Computed values

## Mn3O4(OH)4 (space group P1)
r2SCAN+rVV10 results
largest atomic moment: 2.34 μB
magnetisation: 0.31 T
lead of parallel spins over the best other order: -46 meV per magnetic atom

## MnCoH (space group P4/mmm)
PBE results
largest atomic moment: 2.29 μB
magnetisation: 0.20 T
size of the spin polarisation at Fermi level: 19 %
lead of parallel spins over the best other order: -56 meV per magnetic atom

## CuBe2CrO4 (space group R-3m)
r2SCAN+U results
largest atomic moment: 2.35 μB
magnetisation: 0.00 T
lead of parallel spins over the best other order: -99 meV per magnetic atom

## GdIBr (space group No. 160)
r2SCAN+rVV10 results
largest atomic moment: 7.35 μB
magnetisation: 0.94 T
lead of parallel spins over the best other order: 0.0 meV per magnetic atom

## GdPtSb (space group P63mc)
r2SCAN results
largest atomic moment: 7.04 μB
magnetisation: 1.19 T
size of the spin polarisation at Fermi level: 58 %
lead of parallel spins over the best other order: 0.0 meV per magnetic atom

## rutile nickel difluoride (space group No. 136)
r2SCAN+U results
largest atomic moment: 1.75 μB
magnetisation: 0.00 T
lead of parallel spins over the best other order: -20.2 meV per magnetic atom
experiment: ordered moment 2 μB (rutile, for Ni)

## K3Mn2Pd2F12 (space group No. 1)
r2SCAN+U results
remark: the magnetic order is undecided
largest atomic moment: 4.00 μB
magnetisation: 0.36 T
size of the spin polarisation at Fermi level: 100 %
lead of parallel spins over the best other order: 0.1 meV per magnetic atom

## MnBO3 (space group C2/c)
r2SCAN results
largest atomic moment: 3.27 μB
magnetisation: 0.00 T
lead of parallel spins over the best other order: -5 meV per magnetic atom

## NaCo2O4 (space group No. 25)
r2SCAN+U results
largest atomic moment: 1.03 μB
magnetisation: 0.00 T
lead of parallel spins over the best other order: -23 meV per magnetic atom
experiment: Na0.5CoO2 (alloy, Pmmn): ordered moment 0.34 μB (for Co, Co1 site (larger moment), low temperature, neutron diffraction)

## NaCrPO4 (space group No. 43)
r2SCAN+U results
largest atomic moment: 3.11 μB
magnetisation: 0.00 T
lead of parallel spins over the best other order: -1 meV per magnetic atom

## Cs2NiO2(O2) (space group No. 15)
r2SCAN+U results
largest atomic moment: 0.78 μB
magnetisation: 0.15 T

## VIBr (space group No. 29)
r2SCAN results
largest atomic moment: 2.61 μB
magnetisation: 0.41 T
lead of parallel spins over the best other order: 4 meV per magnetic atom

## Mn4Rh4C (space group No. 123)
PBE results
largest atomic moment: 2.99 μB
magnetisation: 0.00 T
size of the spin polarisation at Fermi level: 0.0 %
lead of parallel spins over the best other order: -164 meV per magnetic atom

## PbOs2O6 (space group No. 166)
r2SCAN results
largest atomic moment: 0.90 μB
magnetisation: 0.00 T
lead of parallel spins over the best other order: -137 meV per magnetic atom

## NaTl2VCl6 (space group No. 12)
r2SCAN+U results
largest atomic moment: 1.75 μB
magnetisation: 0.00 T
lead of parallel spins over the best other order: -1 meV per magnetic atom

## 2H-barium manganese trioxide (space group No. 194)
r2SCAN+U+rVV10 results
largest atomic moment: 2.52 μB
magnetisation: 0.00 T
lead of parallel spins over the best other order: -113 meV per magnetic atom
experiment: ordered moment 1.31 μB (for Mn, 1.7 K, neutron powder diffraction)

## NiMn3S6 (space group No. 12)
r2SCAN results
largest atomic moment: 3.49 μB
magnetisation: 0.61 T
size of the spin polarisation at Fermi level: 100 %
lead of parallel spins over the best other order: 47 meV per magnetic atom

## MnAgAs (space group No. 189)
r2SCAN results
largest atomic moment: 3.96 μB
magnetisation: 0.00 T
size of the spin polarisation at Fermi level: 0.0 %
lead of parallel spins over the best other order: -217.1 meV per magnetic atom

## MnTi3N4 (space group No. 221)
r2SCAN results
largest atomic moment: 3.35 μB
magnetisation: 0.55 T
size of the spin polarisation at Fermi level: 7 %
lead of parallel spins over the best other order: 55 meV per magnetic atom

## LiCeO2 (space group P21/c)
r2SCAN+U results
remark: the magnetic order is undecided
largest atomic moment: 0.93 μB
magnetisation: 0.23 T
lead of parallel spins over the best other order: 0.0 meV per magnetic atom

## ThRuC6 (space group No. 191)
r2SCAN+rVV10 results
remark: the magnetic order is undecided
largest atomic moment: 0.52 μB
magnetisation: 0.07 T
size of the spin polarisation at Fermi level: 41 %
lead of parallel spins over the best other order: 0.4 meV per magnetic atom

## KCr3O8 (space group No. 12)
PBE results
largest atomic moment: 2.04 μB
magnetisation: 0.00 T
lead of parallel spins over the best other order: -32 meV per magnetic atom

## Cu2PdF6 (space group No. 4)
r2SCAN results
largest atomic moment: 1.32 μB
magnetisation: 0.00 T
lead of parallel spins over the best other order: -38.6 meV per magnetic atom

## monoclinic chromium monosulfide
r2SCAN results
largest atomic moment: 3.31 μB
magnetisation: 0.00 T
lead of parallel spins over the best other order: -104 meV per magnetic atom
experiment: ordered moment 3.4 μB (monoclinic, for Cr, neutron diffraction)